At the hybrid DFT (HSE06) level, the barium calcium oxide Ba<sub>3</sub>CaO<sub>4</sub> (space group Pm-3m, no. 221) shows a Voigt-Reuss-Hill Poisson ratio ν<sub>VRH</sub> of 0.281, a v<sub>L</sub> (polycrystal) of 5.066 km s⁻¹, a S-wave velocity of the polycrystalline material of 2.796 km s⁻¹ and a θ<sub>D</sub> from the mean sound velocity of 343.9 K.
According to DFT (r2SCAN), the titanium tin carbide Ti<sub>3</sub>SnC (space group Pm-3m, no. 221) has a Voigt-Reuss-Hill Poisson ratio ν<sub>VRH</sub> of 0.431, a v<sub>L</sub> (polycrystal) of 5.617 km s⁻¹, a S-wave velocity of the polycrystalline material of 1.961 km s⁻¹ and a θ<sub>D</sub> from the mean sound velocity of 268.3 K.
According to DFT (PBEsol), Sb4SiSe2S6 (space group R3m) has a Voigt-Reuss-Hill Poisson ratio ν<sub>VRH</sub> of 0.422, a v<sub>L</sub> (polycrystal) of 3.341 km s⁻¹, a S-wave velocity of the polycrystalline material of 1.228 km s⁻¹ and a θ<sub>D</sub> from the mean sound velocity of 140.2 K.
At the r2SCAN+rVV10 level, CaGe3S4 (space group Pm) shows a Voigt-Reuss-Hill Poisson ratio ν<sub>VRH</sub> of 0.233.
According to DFT (PBEsol), Fe3As (space group Pm-3m) has a Voigt-Reuss-Hill Poisson ratio ν<sub>VRH</sub> of 0.328.
According to PET-OMat-S (machine-learned potential), NbNi<sub>4</sub>Ag intermetallic (space group F-43m, no. 216) has a Voigt-Reuss-Hill Poisson ratio ν<sub>VRH</sub> of 0.294, a v<sub>L</sub> (polycrystal) of 5.700 km s⁻¹, a S-wave velocity of the polycrystalline material of 3.079 km s⁻¹ and a θ<sub>D</sub> from the mean sound velocity of 437.8 K.
According to DFT (PBEsol), the ruthenium palladium antimonide RuPdSb (space group F-43m, no. 216) has a Voigt-Reuss-Hill Poisson ratio ν<sub>VRH</sub> of 0.364, a v<sub>L</sub> (polycrystal) of 4.822 km s⁻¹, a S-wave velocity of the polycrystalline material of 2.227 km s⁻¹ and a θ<sub>D</sub> from the mean sound velocity of 284.1 K.
At the DFT (r2SCAN) level, the cobalt palladium zirconium silicide CoPd<sub>3</sub>Zr<sub>2</sub>Si<sub>4</sub> (space group C222, no. 21) shows a Voigt-Reuss-Hill Poisson ratio ν<sub>VRH</sub> of 0.304, a v<sub>L</sub> (polycrystal) of 6.089 km s⁻¹, a S-wave velocity of the polycrystalline material of 3.233 km s⁻¹ and a θ<sub>D</sub> from the mean sound velocity of 433.6 K.
At the DFT (r2SCAN) level, the indium sulfide In<sub>3</sub>S<sub>4</sub> (space group Fd-3m, no. 227) shows a Voigt-Reuss-Hill Poisson ratio ν<sub>VRH</sub> of 0.420, a v<sub>L</sub> (polycrystal) of 4.080 km s⁻¹, a S-wave velocity of the polycrystalline material of 1.512 km s⁻¹ and a θ<sub>D</sub> from the mean sound velocity of 176.9 K.
According to DFT (PBEsol), PdSbF<sub>6</sub> (space group Fm-3m, no. 225) has a Voigt-Reuss-Hill Poisson ratio ν<sub>VRH</sub> of 0.389, a v<sub>L</sub> (polycrystal) of 4.734 km s⁻¹, a S-wave velocity of the polycrystalline material of 2.019 km s⁻¹ and a θ<sub>D</sub> from the mean sound velocity of 259.5 K.
According to DFT (PBEsol), HfCrFeAl intermetallic (space group F-43m, no. 216) has a Voigt-Reuss-Hill Poisson ratio ν<sub>VRH</sub> of 0.252, a v<sub>L</sub> (polycrystal) of 5.664 km s⁻¹, a S-wave velocity of the polycrystalline material of 3.260 km s⁻¹ and a θ<sub>D</sub> from the mean sound velocity of 446.6 K.
At the DFT-LDA level, CaF2-type CoSi<sub>2</sub> shows a Voigt-Reuss-Hill Poisson ratio ν<sub>VRH</sub> of 0.316, a v<sub>L</sub> (polycrystal) of 7.801 km s⁻¹, a S-wave velocity of the polycrystalline material of 4.050 km s⁻¹ and a θ<sub>D</sub> from the mean sound velocity of 584.5 K. When it is measured, the Debye temperature is 510 K.
According to DFT (PBEsol), the sodium mercury lead antimonide NaHgPbSb (space group F-43m, no. 216) has a Voigt-Reuss-Hill Poisson ratio ν<sub>VRH</sub> of 0.379.
At the DFT (PBEsol) level, Cs2TaBr6 (space group Fm-3m) shows a Voigt-Reuss-Hill Poisson ratio ν<sub>VRH</sub> of 0.262, a v<sub>L</sub> (polycrystal) of 2.021 km s⁻¹, a S-wave velocity of the polycrystalline material of 1.147 km s⁻¹ and a θ<sub>D</sub> from the mean sound velocity of 117.8 K.
At the DFT (PBEsol) level, the hafnium gold sulfide Hf<sub>4</sub>AuS<sub>8</sub> (space group F-43m, no. 216) shows a Voigt-Reuss-Hill Poisson ratio ν<sub>VRH</sub> of 0.344, a v<sub>L</sub> (polycrystal) of 3.868 km s⁻¹, a S-wave velocity of the polycrystalline material of 1.888 km s⁻¹ and a θ<sub>D</sub> from the mean sound velocity of 226.8 K.
At the DFT (PBEsol) level, YRuRhSn intermetallic (space group F-43m, no. 216) shows a Voigt-Reuss-Hill Poisson ratio ν<sub>VRH</sub> of 0.290, a v<sub>L</sub> (polycrystal) of 5.225 km s⁻¹, a S-wave velocity of the polycrystalline material of 2.841 km s⁻¹, a θ<sub>D</sub> from the mean sound velocity of 364.1 K and an average Fermi velocity of 4.184 10⁵ m/s.
At the hybrid DFT (HSE06) level, body-centered cubic Mo shows a Voigt-Reuss-Hill Poisson ratio ν<sub>VRH</sub> of 0.291, a v<sub>L</sub> (polycrystal) of 6.788 km s⁻¹, a S-wave velocity of the polycrystalline material of 3.683 km s⁻¹ and a θ<sub>D</sub> from the mean sound velocity of 491.6 K. Experiment gives it a Poisson's ratio of 0.3 (bcc, polycrystal, from sound speeds), a longitudinal speed of sound of 6.25 km/s (polycrystal, 295 K), a transverse speed of sound of 3350 m/s (bcc) and a Debye temperature of 380 K (bcc, 298 K).
According to DFT (r2SCAN), the cesium silver lead chloride Cs<sub>2</sub>AgPbCl<sub>6</sub> (space group Fm-3m, no. 225) has a Voigt-Reuss-Hill Poisson ratio ν<sub>VRH</sub> of 0.329, a v<sub>L</sub> (polycrystal) of 3.297 km s⁻¹, a S-wave velocity of the polycrystalline material of 1.663 km s⁻¹ and a θ<sub>D</sub> from the mean sound velocity of 177.0 K.
According to DFT (PBEsol), Sr2NiMoO6 (space group Fm-3m) has a Voigt-Reuss-Hill Poisson ratio ν<sub>VRH</sub> of 0.291, a v<sub>L</sub> (polycrystal) of 6.648 km s⁻¹, a S-wave velocity of the polycrystalline material of 3.612 km s⁻¹ and a θ<sub>D</sub> from the mean sound velocity of 525.1 K.
According to DFT (r2SCAN), W<sub>3</sub>Pd intermetallic (space group Pm-3n, no. 223) has a Voigt-Reuss-Hill Poisson ratio ν<sub>VRH</sub> of 0.351, a v<sub>L</sub> (polycrystal) of 4.949 km s⁻¹, a S-wave velocity of the polycrystalline material of 2.369 km s⁻¹ and a θ<sub>D</sub> from the mean sound velocity of 317.1 K.
At the DFT (PBEsol) level, TaW<sub>7</sub> intermetallic (space group Pm-3, no. 200) shows a Voigt-Reuss-Hill Poisson ratio ν<sub>VRH</sub> of 0.316.
At the DFT (PBEsol) level, Si2GeO6 (space group C2) (remark: doubtful: two programs disagree under PBEsol) shows a Voigt-Reuss-Hill Poisson ratio ν<sub>VRH</sub> of 0.143.
According to EAM (force field), FeCoNi6 (space group Fm-3m) has a Voigt-Reuss-Hill Poisson ratio ν<sub>VRH</sub> of 0.308, a v<sub>L</sub> (polycrystal) of 5.566 km s⁻¹, a S-wave velocity of the polycrystalline material of 2.930 km s⁻¹ and a θ<sub>D</sub> from the mean sound velocity of 438.7 K.
At the DFT (r2SCAN) level, Fe (space group Fm-3m, no. 225) shows a Voigt-Reuss-Hill Poisson ratio ν<sub>VRH</sub> of 0.253, a v<sub>L</sub> (polycrystal) of 7.776 km s⁻¹, a S-wave velocity of the polycrystalline material of 4.471 km s⁻¹ and a θ<sub>D</sub> from the mean sound velocity of 687.8 K. When Fe (Im-3m) is measured, the Poisson's ratio is 0.29 (polycrystal, 295 K), the longitudinal speed of sound is 5957 m/s (293 K) and the transverse speed of sound is 3.2 km/s (isotropic average). When Fe (α (bcc), Im-3m) is measured, the Debye temperature is 470 K (ferromagnetic).